Formula, Space group, Functional, Volume [A^3/atom], observed
AlTaO4, P1, DFT (PBE), 12.9, AlTaO4 (C2/m): volume = 11.73 Å³/atom (diffraction)